Simulation summary

BeCN2 [Pca21] | r2SCAN | volume per atom: 7.7 A^3/atom
InCsI₄ [P2₁/c] | HSEsol | volume per atom: 46.6 A^3/atom; vs expt.: volume 47.41 Å³/atom (diffraction)
TiAlScO₅ [Cm] | r2SCAN | volume per atom: 10.8 A^3/atom
PtO(SeO4) [I-4] | r2SCAN+rVV10 | volume per atom: 12.1 A^3/atom
Ru₂OBr₂Cl₄ [C2/m] | r2SCAN+rVV10 | volume per atom: 22.1 A^3/atom
RuAuO₂ [Cmc2₁] | r2SCAN | volume per atom: 12.4 A^3/atom
Fe₂CuCsSe₃S [Imm2] | r2SCAN | volume per atom: 24.2 A^3/atom
SrMnO₆S [Pnma] | r2SCAN+U | volume per atom: 13.9 A^3/atom
Zr₅C₄Sb [P6₃/mmc] | r2SCAN | volume per atom: 15.0 A^3/atom
Mg₃LiSb₃ [P2₁/m] | r2SCAN+rVV10 | volume per atom: 26.4 A^3/atom
SnGaMn₂Pa [I4mm] | r2SCAN | volume per atom: 20.1 A^3/atom
InNi₃P₅ [P2₁] | r2SCAN+rVV10 | volume per atom: 15.8 A^3/atom
Bi₂Al₄O₁₀ [Pbam] | r2SCAN+rVV10 | volume per atom: 11.2 A^3/atom
Ni₂CoGe₂ [P2₁/m] | r2SCAN | volume per atom: 12.3 A^3/atom
NbTiAgO₅ [P2₁/c] | r2SCAN | volume per atom: 13.7 A^3/atom
AlDy₂FrO₅ [P2] | r2SCAN | volume per atom: 15.8 A^3/atom